Compound  Space group  Case  expt.  Method  Result
ordered Ti0.5Zr0.5O2  C2/m  -  Ti0.5Zr0.5O2 (alloy, Pbcn): band gap = 3.65 eV (diffuse reflectance at room temperature)  HSE  calculated minimum direct band gap 4.981 eV
Sn3Ge3Se5Te  P4mm  -1.6% biaxial strain in the (001) plane  -  GGA-PBEsol  total energy per atom referenced to zero strain 7.072 meV/atom; mean in-plane normal stress in the tension-positive convention -2.834 GPa